Simulation summary

rhombohedral NaBiSe$_2$ (R3m, rhombohedral) / PBEsol / electron effective mass m*: 0.49 mₑ
orthorhombic MnFe$_2$Pt (Pmm2, orthorhombic), -1.5% strain applied along the [010] axis / revTPSS / DOS near E$_F$ (about ±0.2 eV): 0.770 states/eV per atom / spin polarization near the Fermi level: -31.91 % / maximum local spin moment: 3.403 μB
trigonal CoRu$_2$Si$_6$ (P$\bar{3}$m1, trigonal) / PBE / average volume per atom: 14.4 Å^3/atom
tetragonal PbSn$_4$Se$_5$ (I4/mmm, tetragonal), -1.2% strain applied along the [100] axis / PET-OMAD-S (machine-learned potential) / average volume per atom: 26.6 Å^3/atom
TiNb2TaC4 (P2/m) / PBE / average volume per atom: 11.0 Å^3/atom
rhombohedral Co$_2$Ni$_2$Al$_3$ (R$\bar{3}$m, rhombohedral), under biaxial strain of +1.2% in the (0001) plane / PW91 / calculated band gap: 0.00 eV
MoReS4 (P-6m2) / r2SCAN / total magnetic moment per atom: 0.15 μB/atom
trigonal MgCd$_4$ZnS$_6$ (P3m1, trigonal), (10$\bar{1}$0) in-plane biaxial strain of +2.4%, no out-of-plane cell relaxation / PBEsol / reciprocal of the direction-averaged inverse hole effective mass: 0.427 mₑ / energy relative to the unstrained structure: 10.41 meV per atom / average of the two in-plane principal stresses (tension taken as positive): 3.074 GPa
tetragonal CuIn$_2$Te$_4$ (I$\bar{4}$, tetragonal), under biaxial strain of -1% in the (100) plane / MACE-MPA-0 (machine-learned potential) / average volume per atom: 33.5 Å^3/atom
trigonal Te (P3$_1$21, trigonal), -1% strain applied along the [1$\bar{1}$00] axis / LDA / energy relative to the unstrained structure: 0.342 meV per atom / longitudinal stress in uniaxial tension (+) or compression (−): -0.356 GPa
wurtzite AlAs (P63mc) / PBEsol (remark: without LO-TO splitting) / ω$_{max}$(Γ): 357 1/cm [expt.: AlAs (zinc blende, F-43m): highest zone-centre phonon 363 cm⁻¹ (Raman)]
tetragonal MoSiAs (P4/nmm, tetragonal) / PBEsol / average volume per atom: 15.1 Å^3/atom
MoCrO6 (Amm2), -1.5% biaxial strain in the (001) plane / HSE06 / calculated band gap: 2.96 eV
2H-ZnSe, under biaxial strain of +1% in the (0001) plane / PET-MAD-S 1.6 (machine-learned potential) (remark: without LO-TO splitting) / ω$_{max}$(Γ): 207 1/cm [expt.: unstrained ZnSe (zinc blende, F-43m): highest zone-centre phonon 205 cm⁻¹ (powder, 300 K, Raman scattering)]
monoclinic CrVS$_4$ (P2/m, monoclinic), under biaxial strain of -1.5% in the (001) plane / PBE+D3(BJ) / average volume per atom: 15.8 Å^3/atom
tetragonal Tl$_2$SbBi (P$\bar{4}$m2, tetragonal) / SevenNet-l3i5 (machine-learned potential) / K$_0$: 25 GPa